rock-salt NaI ((111)-plane biaxial strain: +1%, cell clamped out of plane) was studied in AM05, where its electron band mass equals 0.28 m_0. Cs2Ge2Cl3Br3 [Cm] ((001) plane strained biaxially by -1.2%) was studied in LDA, where its mean atomic volume equals 29 Å³/atom. Within r²SCAN+D3(BJ)-ATM, ordered Ta0.5Nb0.5N [P-6m2] is found to have an incompressibility of 352 GPa. Measurements on unstrained MgSiO3 (Pbca) find a volume of 10.39 Å³/atom (diffraction). Within MACE-MPA-0 (machine-learned potential), LiNbO3-type MgSiO3 (-2.4% axial strain in the [1-100] direction) is found to have a mean atomic volume of 9 Å³/atom. BaSrTi2O6 [Amm2] was studied in PBE, where its energy difference ΔE with respect to the Imm2 ordered configuration equals -5.184 meV atom⁻¹. CuAlTi2O6 [R3] ((0001) plane strained biaxially by +2.4%) was studied in MACE-MPA-0 (machine-learned potential), where its energy relative to the unstrained structure equals 14.79 meV atom⁻¹ and its average in-plane normal stress (+ tensile, − compressive) equals 9.460 GPa. ordered WSe0.25S1.75 [Cm] ((100)-plane biaxial strain: -3%, cell clamped out of plane) was studied in r²SCAN+D3(BJ), where its theoretical direct band gap equals 1.492 eV. In the lab, Si0.5Ge0.5 (diamond-type random alloy, Fd-3m) shows a highest zone-centre phonon of 490 cm⁻¹ (film, 300 K, Raman scattering). Within GFN1-xTB (tight binding), ordered Si0.5Ge0.5 [Pmna] ([100]–[010] shear strain: +1.5%) (remark: without LO-TO splitting) is found to have a highest-frequency Γ mode without LO–TO splitting of 438 1/cm. MnGa2SnO6 [P-6m2] was studied in PBEsol, where its average DOS within approximately ±0.2 eV of the Fermi level equals 0.194 states/eV per atom, its spin polarization ratio near the Fermi energy equals -6.94 % and its largest atomic spin magnetic moment equals 3.345 μ_B. Within rigid-ion Morse (force field), Ba2SrTi3O9 [Pmm2] (uniaxial strain ∥ [010]: +2%, transverse dimensions constant) (remark: doubtful; without LO-TO splitting) is found to have a highest-frequency Γ mode without LO–TO splitting of 689 1/cm. AuCu3-type YIn3 [Pm-3m] was studied in PW91, where its incompressibility equals 54 GPa. PbSi4CGe4 [Imm2] was studied in LDA, where its mean atomic volume equals 20 Å³/atom. Within PBE+D3(BJ), ordered Ti0.5Zr0.5S2 [P-3m1] is found to have a mean atomic volume of 20 Å³/atom. Ti3Mn3InSb [Amm2] ((001) plane strained biaxially by +2.4%) was studied in PBEsol (remark: doubtful), where its mean atomic volume equals 16 Å³/atom. Experiment gives unstrained TiFeO3 (R3c) a = 5.123, c = 13.76 Å (powder diffraction). Experiment gives unstrained TiFeO3 (wangdaodeite (LiNbO3 type), R3c) a density of 4.9 g/cm³. LiNbO3-type TiFeO3 ((0001) plane strained biaxially by +1%) was studied in PBE, where its cell parameter a equals 5.166 angstrom, its c equals 13.68 angstrom, its ρ equals 4.780 g/cc, its mean nearest-neighbour distance equals 1.945 angstrom, its shortest Ti–X distance (X in the first shell) equals 1.913 angstrom and its longest center-to-vertex distance in the Ti coordination polyhedron equals 2.133 angstrom. Within LDA, a sheet of ordered Hf0.5Zr0.5S2 (in-plane strain: -1%, biaxial) (remark: doubtful) is found to have an electron band mass of 0.40 m_0. Within LDA, cubic perovskite GeTiO3 (remark: doubtful) is found to have a direction-averaged hole mass mh (harmonic mean) of 1.415 m_0. Cd4SSe2Te [P3m1] (P3m1 ordering, 30% unlike pairs) was studied in PET-MAD-S 1.6 (machine-learned potential), where its E_form equals -0.7 eV/atom. Within PW91, Hg2TiO4 [I4/mmm] is found to have an average DOS within approximately ±0.2 eV of the Fermi level of 0.049 states/eV per atom. ordered AlSe0.5S0.5 [P-6m2] was studied in SevenNet-0+D3(BJ) (machine-learned potential), where its minimum optical phonon frequency ω_min at the Γ point (imaginary modes negative) equals 19.80 1/cm. ordered Ge1.5Si1.5N4 [P-6] ((0001) plane strained biaxially by +3%) was studied in PBEsol, where its mean atomic volume equals 12 Å³/atom. SrGaNO2 [P4/mmm] (on the lattice of SrFeNO2) was studied in r²SCAN, where its average DOS within approximately ±0.2 eV of the Fermi level equals 0.875 states/eV per atom. Within LDA, AlB3N4 [Imm2] (at 8 GPa) is found to have a theoretical direct band gap of 2.207 eV. Within vdW-DF2, MgZn3Se4 [Cm] is found to have a polycrystalline shear wave velocity of 2.230 km/s and a Debye temperature from elastic constants of 248.7 K.